[SCAN] GeSiO4 (space group F-43m): average volume per atom = 19.0 Å3/atom
[SevenNet-0 (machine-learned potential)] Zn3MgS4 (space group No. 25), +1% equibiaxial strain in (001): average volume per atom = 21.1 Å3/atom
[GGA-PBEsol] cubic perovskite CdCsCl3, +3% equibiaxial strain in (001): average volume per atom = 29.4 Å3/atom; vs experiment: unstrained CdCsCl3 (Pm-3m): volume 28.12 Å³/atom (diffraction)
[GFN1-xTB (tight binding)] rock-salt InN (space group Fm-3m), started as Cmcm: average volume per atom = 14.3 Å3/atom; vs experiment: InN (P63mc): volume 15.39 Å³/atom (diffraction)
[PET-OMAD-S (machine-learned potential)] PbCsI2Br (space group No. 47), P21/m symmetry prior to optimization: average volume per atom = 43.7 Å3/atom; vs experiment: PbCsI2Br (P21/m): volume 48.16 Å³/atom (295 K, diffraction)
[revPBE] Ni3PdGe2Si2 (space group No. 6): average volume per atom = 14.0 Å3/atom
[LDA] TiSi (space group No. 65): average volume per atom = 13.8 Å3/atom
[MACE-MPA-0 (machine-learned potential)] Tl (space group No. 229): average volume per atom = 31.7 Å3/atom; vs experiment: volume 29.25 Å³/atom (diffraction)